Computed values

Y4AsP2 in R-3m by r²SCAN => atomic volume 25.7 Å3/atom
BaSc2Si2O8 in R-3 by r²SCAN => atomic volume 13.3 Å3/atom
hexagonal UTaN$_2$ in P6$_3$/mmc, spin-restricted by r²SCAN => atomic volume 12.0 Å3/atom
monoclinic KEuPdO$_3$ in C2/m by r²SCAN => atomic volume 15.2 Å3/atom; vs measured: volume = 15.13 Å³/atom (294 K, diffraction)
orthorhombic LuB$_2$C$_4$ in Pmma by r²SCAN => atomic volume 9.7 Å3/atom
monoclinic FeGa$_3$O$_6$ in Cm by r²SCAN => atomic volume 10.7 Å3/atom
monoclinic Be$_5$In$_2$S$_8$ in P2/m by r²SCAN => atomic volume 17.9 Å3/atom
tetragonal MnCu$_3$Ge in P4/nmm by GGA-PBE => atomic volume 13.5 Å3/atom
monoclinic Lu$_3$YTeSe$_5$ in Cm by optB86b-vdW => atomic volume 28.0 Å3/atom
NaMn4O8 in P2 by r2SCAN+U => atomic volume 10.5 Å3/atom
cubic Gd$_6$GaSn in Fm-3m by r²SCAN => atomic volume 28.0 Å3/atom
NbW in Fd-3m by r²SCAN => atomic volume 16.7 Å3/atom
Bi4Ge5Te11 in Cm by r2SCAN+D4 => atomic volume 31.6 Å3/atom
LaAgSn in P63mc by GGA-PBE => atomic volume 27.0 Å3/atom
tetragonal ScB$_4$ in P4/mbm by GGA-PBE => atomic volume 9.4 Å3/atom
monoclinic CoO(OH) in P2$_1$/c, spin-restricted by r²SCAN => atomic volume 6.8 Å3/atom; vs measured: CoO(OH) (P63/mmc): volume = 7.77 Å³/atom (diffraction)